Simulation summary

Crystal, Space group, Case, experimental value, Method, Remark, Result
Al5As5Ga2Sb2, No. 8, -, -, GGA-PBEsol, -, calculated widest band gap in the vicinity of the Fermi level 0.257 eV; calculated HOMO-LUMO gap 0.257 eV
Al2InN4Sc, No. 156, "neutral vacancy on the Al sublattice (V_Al) (site 2 of 2), 32-atom host supercell", -, r2SCAN0, -, calculated widest band gap in the vicinity of the Fermi level 2.621 eV; calculated HOMO-LUMO gap 2.621 eV; total spin magnetic moment of the cell 3 Bohr magnetons; highest spin moment of any atom 0.598 Bohr magnetons
KO8Rb2Ta, No. 121, -, -, r²SCAN, -, calculated widest band gap in the vicinity of the Fermi level 3.892 eV; calculated HOMO-LUMO gap 3.892 eV
ordered In0.75Ga0.25N, No. 156, -, -, HSE06, -, calculated widest band gap in the vicinity of the Fermi level 0.872 eV; calculated HOMO-LUMO gap 0.872 eV
ordered Ge0.5Si2.5N4, No. 6, "C-for-N substitution (C_N) (site 3 of 8), 1 of 16 replaced", -, r²SCAN, -, calculated widest band gap in the vicinity of the Fermi level 3.218 eV; calculated HOMO-LUMO gap 1.277 eV
ordered Sn0.2Si0.3Ge0.5, No. 5, "C-for-Ge substitution (C_Ge) (site 2 of 3), 20% C doping", -, HSEsol, -, calculated widest band gap in the vicinity of the Fermi level 0.746 eV; calculated HOMO-LUMO gap 0.746 eV
HfO8SiZr2, No. 65, "Nb-for-Hf substitution (Nb_Hf), 1 of 4 replaced", -, HSE06@PBE, -, calculated widest band gap in the vicinity of the Fermi level 2.199 eV; calculated HOMO-LUMO gap 2.044 eV; total spin magnetic moment of the cell 1 Bohr magnetons; highest spin moment of any atom 0.660 Bohr magnetons
ordered In0.5Al0.5N, No. 156, -, "In0.5Al0.5N (alloy, wurtzite, P63mc): optical gap = 2.56 eV (film, sputtered on sapphire, degenerate n-type 10^20-10^21 cm-3, Burstein-Moss shifted)", HSE06, -, calculated widest band gap in the vicinity of the Fermi level 1.666 eV; calculated HOMO-LUMO gap 1.666 eV
ordered Sn0.1Si0.4Ge0.5, No. 82, -, -, rSCAN, -, calculated widest band gap in the vicinity of the Fermi level 0.752 eV; calculated HOMO-LUMO gap 0.752 eV
ordered AlP0.5Sb0.5, No. 156, "neutral Sb antisite on the P site (Sb_P), 36-atom host supercell", -, mBJ, -, calculated widest band gap in the vicinity of the Fermi level 0.992 eV; calculated HOMO-LUMO gap 0.992 eV
Cl6Cs5Rb, No. 164, "neutral H at an interstitial site (H_i), 36-atom host supercell", -, HSE06, -, calculated widest band gap in the vicinity of the Fermi level 4.393 eV; calculated HOMO-LUMO gap 4.393 eV; total spin magnetic moment of the cell 1 Bohr magnetons; highest spin moment of any atom 0.819 Bohr magnetons
BaZrO3, I4/mcm, "N substituting for O (6-fold site), 8.33% N", "undoped BaZrO3 (perovskite, Pm-3m): band gap = 5.0 eV (powder, optical spectroscopy)", PBE0, -, calculated widest band gap in the vicinity of the Fermi level 2.522 eV; calculated HOMO-LUMO gap 0.000 eV; total spin magnetic moment of the cell 1 Bohr magnetons; highest spin moment of any atom 0.640 Bohr magnetons
Al4SiO8, C2/m, -, "Al4SiO8 (mullite, Pbam): band gap = 7.7 eV (single crystal, 2:1-mullite)", HSE06@PBE, -, calculated widest band gap in the vicinity of the Fermi level 6.579 eV; calculated HOMO-LUMO gap 6.579 eV
B2AlAsSb2, P3m1, "neutral Sb-on-As antisite, 24-atom cell", -, GGA-PBEsol, -, calculated widest band gap in the vicinity of the Fermi level 0.255 eV; calculated HOMO-LUMO gap 0.255 eV
Ga2InN6Sc3, No. 8, -, -, r²SCAN, -, calculated widest band gap in the vicinity of the Fermi level 1.706 eV; calculated HOMO-LUMO gap 1.706 eV
CdCl2-type cadmium(II) bromide, -, "neutral vacancy on the Cd sublattice (V_Cd), 36-atom host supercell", undoped CdBr2 (R-3m): band gap = 4.5 eV, vdW-DF-cx, -, calculated widest band gap in the vicinity of the Fermi level 2.850 eV; calculated HOMO-LUMO gap 0.000 eV
ordered Sn1.5Si1.5N4, No. 174, "neutral vacancy on the N sublattice (V_N) (next to 1 Si), 28-atom host supercell", -, GGA-PBEsol, doubtful: the cell's symmetry or starting geometry may have kept it from a lower structure, calculated widest band gap in the vicinity of the Fermi level 1.180 eV
AlAs4Ga4P, No. 8, "Sb-for-As substitution (Sb_As) (site 3 of 4), 1 of 12 replaced", -, HSE06@PBE, -, calculated widest band gap in the vicinity of the Fermi level 1.032 eV; calculated HOMO-LUMO gap 1.032 eV
ordered Ge0.5Si0.5O2, No. 7, -, -, HSE06@PBE, -, calculated widest band gap in the vicinity of the Fermi level 6.633 eV; calculated HOMO-LUMO gap 6.633 eV
Ga2GeMgN4, No. 82, -, -, r2SCAN+D3(BJ)-ATM, -, calculated widest band gap in the vicinity of the Fermi level 2.504 eV; calculated HOMO-LUMO gap 2.504 eV
HfO4Sn, No. 65, "neutral Sn antisite on the Hf site (Sn_Hf), 24-atom host supercell", -, GGA-PBE, -, calculated widest band gap in the vicinity of the Fermi level 2.210 eV; calculated HOMO-LUMO gap 2.210 eV
InGa3Se4, -, "Hg substituting for In in a sheet, 1 in 4", -, PBEsol+D3, "doubtful: a missing or small moment may come from starting with too little spin, or none", calculated widest band gap in the vicinity of the Fermi level 1.347 eV; calculated HOMO-LUMO gap 0.000 eV
Al3NO3, No. 166, "neutral vacancy on the N sublattice (V_N), 56-atom host supercell", -, HSE06@PBE, -, calculated widest band gap in the vicinity of the Fermi level 2.965 eV; calculated HOMO-LUMO gap 1.170 eV; total spin magnetic moment of the cell 1 Bohr magnetons; highest spin moment of any atom 0.179 Bohr magnetons
Mn3O8Zn2, No. 186, -, -, HSE06, -, calculated widest band gap in the vicinity of the Fermi level 2.995 eV; calculated HOMO-LUMO gap 2.995 eV; highest spin moment of any atom 2.972 Bohr magnetons